We ran PET-MAD-S 1.6 (machine-learned potential) on In2Ag3Au3 (space group Pmm2) and found that its mean atomic volume is 19 Å3/atom.
When NiTaSi2 (space group I4/mmm) (at 5 gigapascals) is calculated with MACE-MPA-0 (machine-learned potential), the mean atomic volume is 13 Å3/atom.
When TiZrCa2O6 (space group Fm-3m) is calculated with DFT (PBEsol), the mean atomic volume is 13 Å3/atom.
When BaCu2O2 (I41/amd) is measured, the volume is 16.48 Å³/atom (diffraction). We ran DFT (PBE) on BaCu2O2 (space group I41/amd) and found that its mean atomic volume is 17 Å3/atom.
We ran LAK on BaK2GeO4 (space group I-4) and found that its mean atomic volume is 20 Å3/atom.
We ran DFT (PBE) on MoSi2C3 (space group Imm2) (under uniaxial strain of -0.75% in the [100] direction) and found that its mean atomic volume is 11 Å3/atom.
When Mg7Ta (space group Fm-3m) (+1% uniaxial strain along [001]) is calculated with EAM (force field), the mean atomic volume is 22 Å3/atom.
In the lab, HgS (F-43m) shows a volume of 25.05 Å³/atom (diffraction). When HgS (space group P6_3mc) (initial structure: P63mc, variant 2) is calculated with r²SCAN+D3(BJ), the mean atomic volume is 26 Å3/atom.
When rhombohedral perovskite CsGeBr3 ((0001)-plane biaxial strain: +2%) is calculated with PET-OMAD-S (machine-learned potential), the mean atomic volume is 34 Å3/atom.
When Li5F3Cl2 (space group R-3m) is calculated with DFT (PBEsol), the mean atomic volume is 11 Å3/atom.
In the lab, Ta2O5 (Pmmm) shows a volume of 12.73 Å³/atom (diffraction). When Ta2O5 (space group I4/mmm) is calculated with DFT-LDA, the mean atomic volume is 18 Å3/atom.
When GaCuCl2Br2 (space group Cm) is calculated with PET-MAD-S 1.6+D3(BJ) (machine-learned potential), the mean atomic volume is 23 Å3/atom.
As measured, V2CdO6 (C2/m) has a volume of 12.01 Å³/atom (diffraction). When V2CdO6 (space group C2/m) is calculated with DFT (PBE), the mean atomic volume is 15 Å3/atom.
Experiment gives unstrained BP (F-43m) a volume of 11.68 Å³/atom (diffraction). When zinc-blende BP (space group F-43m) (-2.4% biaxial strain in the (110) plane) is calculated with MACE-MPA-0 (machine-learned potential), the mean atomic volume is 11 Å3/atom.
We ran MACE-MPA-0 (machine-learned potential) on MgAu2 (space group I4/mmm) and found that its mean atomic volume is 18 Å3/atom.
We ran DFT-LDA on SnSi3 (space group Fmm2) (under uniaxial strain of +3% in the [001] direction) and found that its mean atomic volume is 24 Å3/atom.
We ran DFT (PBE) on SnTiSr2O6 (space group I4/m) (under uniaxial strain of +3% in the [001] direction) and found that its mean atomic volume is 13 Å3/atom.
As measured, AlLiO2 (P41212) has a volume of 10.52 Å³/atom (diffraction). We ran MACE-MPA-0+D3(BJ) (machine-learned potential) on delta-AlLiO2 and found that its mean atomic volume is 8 Å3/atom.
We ran MACE-MPA-0 (machine-learned potential) on Hf2SrBaO6 (space group Fm-3m) and found that its mean atomic volume is 15 Å3/atom.
When SnZrCa2O6 (space group I4/m) is calculated with DFT (PBEsol), the mean atomic volume is 13 Å3/atom.
We ran DFT (PBEsol) on ZnCd7Se8 (space group P3m1) and found that its mean atomic volume is 28 Å3/atom.
Experiment gives unstrained CuAl (C2/m) a volume of 14.03 Å³/atom (diffraction). When CuAl (space group P-6m2) (under uniaxial strain of +1% in the [1-100] direction) is calculated with AM05, the mean atomic volume is 13 Å3/atom.
We ran DFT (PBEsol) on Mo2LiNaO4 (space group C2/m) ((100)-plane biaxial strain: -0.8%) and found that its mean atomic volume is 10 Å3/atom.
When Ca2AsF (space group R-3m) (at 10 GPa) is calculated with DFT-LDA, the mean atomic volume is 17 Å3/atom.